Calculated properties

| Crystal | Symmetry | Case | Method | Remark | Result | lab value |
|---|---|---|---|---|---|---|
| Mn2Ga2Ge | P-3m1 | (10-10) surface, 3.5 Å film | PBEsol+DMFT | - | largest lasting moment of a d shell in the paramagnet 3.226 μB; largest instantaneous moment of a d shell 3.428 μB | - |
| ordered Ba0.75Sr0.25MgAg | Amm2, orthorhombic | - | LDA | doubtful: it includes the strain energy of another functional's geometry | formation energy -0.17 eV/atom | - |
| UAs | Fm-3m | - | PBEsol | - | volume 22.9 Å³/atom | volume 23.96 Å³/atom (diffraction) |
| MgAgCu2 | I4/mmm, tetragonal | (100)-oriented surface, 3.8 Å film | HSE06 | doubtful | work function 3.91 eV | - |
| CoNi2Sb | P4/mmm, tetragonal | V_Sb^{×}, 32-atom cell | r2SCAN | - | mean outward shift of the defect site's first shell of neighbours -0.093 Å; largest shift of a host atom 0.184 Å | - |
| chalcopyrite ZnGeP2 | - | Cr_Zn, 1 in 8 | r2SCAN | - | net spin moment of the cell 4.003 μB; largest spin moment on one atom 3.525 μB | - |
| Ti3Ir4In | P4/mmm | neutral In vacancy, 32-atom cell, from the pure elements | r2SCAN+SOC | doubtful: it includes the strain energy of another functional's geometry | formation energy 1.76 eV | - |
| InSbGeTe4 | R3m, rhombohedral | - | HSE03 | - | computed smallest direct gap 0.895 eV | - |
| NaTiIrSn | F-43m, cubic | - | PBEsol | - | onset of strong absorption (10 per μm) 1.514 eV; reflectance at 589 nm 60.57 %; refractive index at 589 nm 3.922; extinction coefficient at 589 nm 3.945; refractive index at 193 nm 1.704; extinction coefficient at 193 nm 2.361 | - |
| LaSnSe | P4/nmm | (100) surface, 4.2 Å film | LDA | - | computed band gap 0.00 eV | - |
| La5Ga2 | Ibam, orthorhombic | (100)-oriented surface, 7.9 Å film | r2SCAN | - | mean distance to the nearest neighbour 3.106 Å; distance between the film's outermost nuclei 7.194 Å; shortest distance between two atoms 2.971 Å | - |
| rock-salt TaC | Fm-3m | (001) surface, 6.7 Å film | rev-vdW-DF2 | - | work function 3.82 eV | work function 4.3 eV ((001) face, experiment quoted from Aizawa) |